Computed values

At the DFT (PBE) level, TiW2NbO8 (Pmmm) (uniaxially strained by +2% along [010]) shows an average volume per atom of 11.5 Å3/atom.

At the DFT (LDA) level, MgAg (Pm-3m) shows an average volume per atom of 16.9 Å3/atom. In the lab, it shows a volume of 18.00 Å³/atom (diffraction).